Simulation summary

Within DFT-r2SCAN, monoclinic NaAg2Bi3ZrS8 [C2/m] (remark: doubtful) is found to have an effective mass of electrons of 0.26 m0.

Within DFT-HSE06, hexagonal Na3Ba3Sb2Bi [P-62m] is found to have an effective mass of electrons of 0.15 m0.

Within MS1, orthorhombic SrSn2Se3 [Pmc2_1] is found to have an effective mass of electrons of 0.17 m0.

Within DFT-HSE06, monoclinic H2Al2TeSeO10 [C2] is found to have an effective mass of electrons of 0.57 m0.

monoclinic Pb4Sn4S4TeSe3 [Cm] was studied in DFT-r2SCAN, where its effective mass of electrons equals 0.15 m0.

Within r2SCAN+D3(BJ), orthorhombic SrO3 [Aea2] is found to have an effective mass of electrons of 1.22 m0.

Within r2SCAN+rVV10, rhombohedral HfS2 [R-3m] is found to have an effective mass of electrons of 0.54 m0.

monoclinic RbGaP [C2/m] was studied in r2SCAN+SOC, where its effective mass of electrons equals 0.25 m0.

Mg6Se2STe3 [P31m] was studied in revTPSS, where its effective mass of electrons equals 0.22 m0.

A sheet of trigonal BeTlSbCl6 [P3] (1 layer) was studied in r2SCAN+rVV10, where its effective mass of electrons equals 5.61 m0.

rhombohedral Mg2Cd3S3Se2 [R3m] was studied in PBEsol+D3, where its effective mass of electrons equals 0.14 m0.

zinc-blende CdSe [F-43m] was studied in DFT-PBEsol, where its effective mass of electrons equals 0.05 m0. When CdSe (F-43m) is measured, the electron mass is 0.119 m_e (film, doped, 10.5 nm, 4.2 K, cyclotron resonance).

Within HSE12, orthorhombic SrAlGaS4 [I222] (remark: doubtful) is found to have an effective mass of electrons of 0.44 m0.

monoclinic GeSiO4 [Pc] was studied in LAK, where its effective mass of electrons equals 0.53 m0.

Within DFT-r2SCAN, Pb4AtI7 [Cm] is found to have an effective mass of electrons of 0.34 m0.

rhombohedral HfTeHI [R3m] was studied in HISS+SOC, where its effective mass of electrons equals 0.48 m0.